Calculated properties

## SnTiO4(110) surface (I41md, no. 109), 9.5 Å thick
SCAN results
electron affinity: 5.4 eV

## GaSBr, two-dimensional (2D) nanosheet
PBEsol results
electron affinity: 4.9 eV

## zinc-blende Si0.5Ge0.5(110) surface (F-43m, no. 216), 7.9 Å film with H-terminated surfaces
WC results
electron affinity: 3.4 eV

## InSbSeTe2 (R3m), sheet, 1 layer
revPBE+D3 results
remark: doubtful
electron affinity: 4.6 eV

## beta-BeO(001) surface, 4.0 Å thick
HSEsol results
electron affinity: 1.6 eV
experimental value: BeO (P63mc): electron affinity 1.5 eV

## ordered BiSbSe0.25S0.75Te2, two-dimensional (2D) nanosheet
HSEsol results
remark: doubtful
electron affinity: 4.1 eV

## ordered MgS0.6Te0.4(100) surface (I-4m2, no. 119), 6.4 Å thick
PBE results
electron affinity: 3.3 eV

## ZnSnN2(11-20) surface (R3m, no. 160), 6.8 Å thick
PBEsol results
electron affinity: 4.8 eV

## KLaTiO4 (P4/nmm), (100) surface, 3.8 Å film
PBEsol results
electron affinity: 1.7 eV

## GeSi4 (C2/m), (001) surface, 8.3 Å film, hydrogen-capped
PBE results
electron affinity: 3.5 eV

## PtSeTe(11-20) surface (P3m1, no. 156), 3.9 Å thick
PBEsol results
electron affinity: 4.1 eV

## Pb5Se4Te (C2/m), (100) surface, 18.9 Å film
optB86b-vdW results
electron affinity: 4.1 eV

## Bi2O2Se(101) surface (I4/mmm, no. 139), 11.1 Å thick
LDA results
electron affinity: 3.5 eV

## Ga2TeSe (R3m), sheet, 2 layers
rev-vdW-DF2 results
remark: doubtful
electron affinity: 4.2 eV

## zinc-blende SnC(110) surface, 3.6 Å film with H-terminated surfaces
PBEsol results
electron affinity: 2.1 eV

## thortveitite-type Mg2As2O7(110) surface (C2/m, no. 12), 10.3 Å thick
r²SCAN results
remark: doubtful: the cells may differ in a second way, such as a distortion that only some of them made, so their differences needn't come from the stated change
electron affinity: 4.3 eV

## Cd2ZnTe3(100) surface (I-4m2, no. 119), 6.7 Å thick
revPBE+D3(BJ) results
electron affinity: 3.3 eV

## β-HgS(110) surface (F-43m, no. 216), 6.2 Å thick
HSE06 results
electron affinity: 4.3 eV

## diamond-cubic Ge (Fd-3m), (001) surface, 8.6 Å film, hydrogen-capped
PBE results
electron affinity: 3.8 eV

## LiAlO2 (P41212), (001) surface, 4.7 Å film
HSE06@PBE results
electron affinity: 2.3 eV

## B2NP(11-20) surface (R3m, no. 160), 8.6 Å thick
HSE06@PBE results
electron affinity: 4.1 eV

## Na2S(110) surface (Fm-3m, no. 225), 20.3 Å thick
LDA results
electron affinity: 2.6 eV

## GaAl2Sb3(010) surface (Imm2, no. 44), 6.6 Å thick
HSE06@PBE results
electron affinity: 4.4 eV

## MoSiC2(11-20) surface (P63mc, no. 186), 6.2 Å thick
PBEsol results
electron affinity: 4.8 eV

## In2AlNP2(11-20) surface (P3m1, no. 156), 5.8 Å thick
PBEsol+D3(BJ) results
electron affinity: 4.4 eV

## WS2 (P63/mmc, no. 194), two-dimensional (2D) nanosheet, 2 monolayers
PBE results
electron affinity: 3.7 eV
experimental value: WS2 (R3m): electron affinity 3.62 eV (film, 1 layer, inverse photoemission with UPS)

## GeS2-II(110) surface, 9.8 Å thick
PBEsol results
electron affinity: 4.7 eV

## BaCuP (P63/mmc), (11-20) surface, 6.1 Å film
LDA results
electron affinity: 3.1 eV

## AlBN2 (P3m1), (11-20) surface, 4.3 Å film
TPSS results
electron affinity: 2.8 eV

## SnPtSe4 (C2/m, no. 12), two-dimensional (2D) nanosheet, 2 monolayers
PBE results
electron affinity: 4.8 eV

## ordered Ga0.5Al0.5N, thin film exposing the (100) face, ~10 Å thick ({11-20} of the parent hexagonal lattice), outermost Al replaced by Sb
PBEsol results
electron affinity: 2.9 eV

## CuPt-ordered InP0.5As0.5(11-20) surface (R3m, no. 160), 8.5 Å thick
PBE results
electron affinity: 3.7 eV